First-principles data

Crystal, Space group, Case, Method, Remark, Result, experimental value
rock-salt CaO, Fm-3m, -, DFT (LDA), -, shear modulus (VRH average) 87.05 GPa; VRH Young's modulus 213.3 GPa; elastic stiffness constant C11 261.6 GPa; elastic stiffness constant C12 63.24 GPa; elastic stiffness constant C44 79.78 GPa, "shear modulus 81 GPa, Young's modulus 200 GPa (ceramic), C11 224 GPa (cubic), C12 62 GPa, C44 83 GPa"
Ni2PtSi4, R-3m, -, HSEsol, -, computed bandgap 0.00 eV, -
CdMgLi2As2, P-4m2, -, DFT (r2SCAN), -, ρ 4.154 g/cm3; average nearest-neighbor distance 2.681 Å; lattice parameter a 4.399 Å; cell length c 6.205 Å; mean distance between the arsenic site and the 8 closest atoms 2.692 Å, -
Ta4Nb3, P6/mmm, -, hybrid DFT (HSE06), -, atomic volume 18.4 Å3/atom, -
GaInLi2Se4, I-4, at a pressure of 3 GPa, DFT-PBEsol, -, ε(0) 8.8, -
Pb4SSe2Te, Pmm2, -, hybrid DFT (HSE06), -, formation energy -0.53 eV/atom, -
HfSi2, P6422, on the lattice of TaSi2, DFT (r2SCAN), -, average nearest-neighbor distance 2.567 Å; mean distance between the hafnium site and the 10 closest atoms 2.697 Å, -
SnInSb, P6_3mc, -, hybrid DFT (HSE06), -, formation energy 0.01 eV/atom, -
CoWGe, P6_3mc, -, DFT-PBEsol, -, resistivity–mean free path product in the basal plane 13.19 10⁻¹⁶ Ω m²; product of resistivity and electron mean free path along the c direction 9.670 10⁻¹⁶ Ω m²; isotropic Poisson ratio (VRH) 0.330; isotropic aggregate V_P 5.043 km/s; polycrystalline shear wave velocity 2.540 km/s; elastic-constant Debye temperature T_D 358.1 K, -
PbK2Se2O8, R-3m, -, DFT (LDA), -, frequency of the highest optical mode at Γ in the computed cell 868.5 1/cm, -
Y2O2Te, I4/mmm, -, DFT (r2SCAN), -, elastic stiffness constant C33 135.1 GPa; elastic stiffness constant C44 21.41 GPa; isotropic Poisson ratio (VRH) 0.289; isotropic aggregate V_P 4.938 km/s; polycrystalline shear wave velocity 2.691 km/s; elastic-constant Debye temperature T_D 333.7 K, -
Ti2MoWGe4Si4, C222, -, WC, -, computed bandgap 0.00 eV, -
ZnPtHfMg, F-43m, at a pressure of 5 GPa, optPBE-vdW, without LO-TO splitting, maximum zone-center phonon frequency (no LO-TO splitting) 274 1/cm, -
B2 AlNi, Pm-3m, "ε_[110] = +1%, uniaxial", DFT (r2SCAN), -, softest optical mode frequency at q = 0 (negative if unstable) 299.9 1/cm, -
Ga3NPSb, P3m1, "+0.75% shear, axes [0001] and [11-20]", PET-OMat-S (machine-learned potential), -, softest optical mode frequency at q = 0 (negative if unstable) 43.43 1/cm, -
AuCa2Sb, P4/mmm, -, DFT (r2SCAN), -, atomic volume 26.1 Å3/atom, -
Mg3MnSe2Te2, R3m, -, DFT-PBEsol, not the ground state, elastic stiffness constant C44 10.64 GPa; largest local magnetic moment (spin contribution) 4.367 μ_B; isotropic Poisson ratio (VRH) 0.367; isotropic aggregate V_P 3.925 km/s; polycrystalline shear wave velocity 1.800 km/s; elastic-constant Debye temperature T_D 196.7 K, -
ZnIrFeHf, F-43m, same cell size and shape as TiFeIrZn, r2SCAN+rVV10, -, net magnetization 0.23 μB/atom, -
ZrMoHfCN2, Cmcm, at a pressure of 8 GPa, rSCAN, -, computed bandgap 0.00 eV, -
W4InScCu2O16, C2, -, hybrid DFT (HSE06), -, atomic volume 11.7 Å3/atom, -
PbSrCl4, R-3m, 1/1 superlattice, DFT (r2SCAN), -, computed bandgap 4.67 eV, -
Ag2MgGeS4, I-4, -, DFT (r2SCAN), doubtful, directional harmonic mean hole mass ⟨1/m_h*⟩⁻¹ 0.848 m_e, -
Al2AuPd3Mg4, C2, -, WC, doubtful: it includes the strain energy of another functional's geometry, formation energy -0.61 eV/atom, -
stibnite Sb2S3, -, -, r2SCAN+D3(BJ), -, atomic volume 24.6 Å3/atom, "volume 24.25 Å³/atom (173 K, diffraction)"
Mo2Se3Te, P-6m2, -, DFT-PBEsol, doubtful, directional harmonic mean hole mass ⟨1/m_h*⟩⁻¹ 1.136 m_e, -
ZnKSb, P4/nmm, -, DFT-PBEsol, -, formation energy -0.34 eV/atom, -
NaLiGa2Te4, I-4, -, mBEEF, -, formation energy -0.71 eV/atom, -
ThOF2, Pmmn, -, hybrid DFT (HSE06), -, ρ 9.421 g/cm3; average nearest-neighbor distance 2.380 Å; lattice parameter a 3.875 Å; length of lattice vector b 4.698 Å; cell length c 5.539 Å; mean distance between the oxygen site and the 16 closest atoms 2.873 Å, ThOF2 (phase not stated): density 9.1 g/cm³
α-Ti, P63/mmc, -, PET-OMat-S (machine-learned potential), -, atomic volume 17.3 Å3/atom, volume 17.66 Å³/atom (diffraction)
IrIn2, Fm-3m, -, N12, without LO-TO splitting, maximum zone-center phonon frequency (no LO-TO splitting) 153 1/cm, -
Bi4Y4Gd3La, C2/m, -, SevenNet-0 (machine-learned potential), -, shear modulus (VRH average) 18.10 GPa; VRH Young's modulus 49.10 GPa; frequency of the highest optical mode at Γ in the computed cell 128.9 1/cm; mixing enthalpy with respect to I4/mmm LaYBi and I4/mmm GdYBi 6.034 meV per atom; isotropic Poisson ratio (VRH) 0.357; isotropic aggregate V_P 3.155 km/s, -
TaFeBa2O6, Fm-3m, -, DFT (r2SCAN), not the ground state, formation energy -2.92 eV/atom, -